IrGe (space group Pnma) by PBE -> lattice constant a 5.607 Å, lattice constant b 3.606 Å, lattice constant c 6.337 Å; vs expt.: a = 5.611, b = 3.49, c = 6.281 Å (diffraction, on the paper's own axes)
AsSeI (space group P2$_1$/c, monoclinic) by BEEF-vdW (remark: it relaxed far from the starting structure) -> lattice constant a 9.733 Å, lattice constant b 4.407 Å, lattice constant c 14.217 Å, cell angle β 133.59 degrees
thenardite (anhydrous sodium sulfate) by r2SCAN -> lattice constant a 5.856 Å, lattice constant b 9.732 Å, lattice constant c 12.267 Å; vs expt.: a = 5.868, b = 9.829, c = 12.302 Å (diffraction, on the paper's own axes)
cubic potassium tantalum oxide by LAK -> lattice constant a 4.006 Å; vs expt.: a = 3.989 Å (perovskite, cubic or pseudocubic cell)
Sr2(VO)3(SeO3)5 (space group Pnma) by r²SCANh -> lattice constant a 16.817 Å, lattice constant b 10.647 Å, lattice constant c 9.048 Å; vs expt.: a = 16.921, b = 10.644, c = 9.059 Å (293 K, diffraction, on the paper's own axes)
alpha-lithium metaborate by HSE06 -> lattice constant a 5.663 Å, lattice constant b 4.349 Å, lattice constant c 6.618 Å, cell angle β 110.29 degrees; vs expt.: a = 5.853, b = 4.346 Å (monoclinic, infinite BO2 chains, single crystal, P2_1/c setting, single-crystal XRD, on the paper's own axes)
BaHgSe2 (space group Pmc21) by MS2 -> lattice constant a 4.404 Å, lattice constant b 14.896 Å, lattice constant c 7.620 Å; vs expt.: a = 4.358, b = 14.881, c = 7.59 Å (153 K, diffraction, on the paper's own axes)
CuInTe2 (space group I-42d) by revPBE+D3 -> lattice constant a 6.173 Å, lattice constant c 12.369 Å; vs expt.: a = 6.179, c = 12.36 Å (tetragonal)
Ba2B10O17 (space group P-1) by BEEF-vdW -> lattice constant a 6.812 Å, lattice constant b 10.154 Å, lattice constant c 10.253 Å, cell angle α 75.70 degrees, cell angle β 82.57 degrees, cell angle γ 72.26 degrees
TaPt$_3$ (space group P2$_1$/m, monoclinic) by r2SCAN -> lattice constant a 4.900 Å, lattice constant b 5.574 Å, lattice constant c 9.340 Å, cell angle β 100.60 degrees
KAg$_2$PS$_4$ (space group I$\bar{4}$2m, tetragonal) by r2SCAN -> lattice constant a 6.627 Å, lattice constant c 8.245 Å; vs expt.: a = 6.647, c = 8.169 Å (diffraction)
vanadyl molybdate (space group P4/n, tetragonal) by r²SCANh -> lattice constant a 6.583 Å, lattice constant c 4.335 Å; vs expt.: a = 6.608, c = 4.265 Å (diffraction)
post-perovskite CaPtO$_3$ by optB86b-vdW -> lattice constant a 3.158 Å, lattice constant b 9.860 Å, lattice constant c 7.372 Å; vs expt.: a = 3.126, b = 9.92, c = 7.351 Å (diffraction, on the paper's own axes)
SnNb2O6 (space group C2/c) by PBE -> lattice constant a 17.352 Å, lattice constant b 4.923 Å, lattice constant c 5.672 Å; vs expt.: SnNb2O6 (C2/c): a = 17.12 Å (film, 20 nm, X-ray diffraction, on the paper's own axes)
Pr$_2$Te$_4$O$_{11}$ (space group C2/c, monoclinic) by LAK -> lattice constant a 12.913 Å, lattice constant b 5.331 Å, lattice constant c 16.632 Å, cell angle β 105.40 degrees
Rb$_4$Ge(P$_2$S$_6$)$_2$ (space group C2/c, monoclinic) by r²SCAN+rVV10 -> lattice constant a 12.175 Å, lattice constant b 7.989 Å, lattice constant c 23.532 Å, cell angle β 100.16 degrees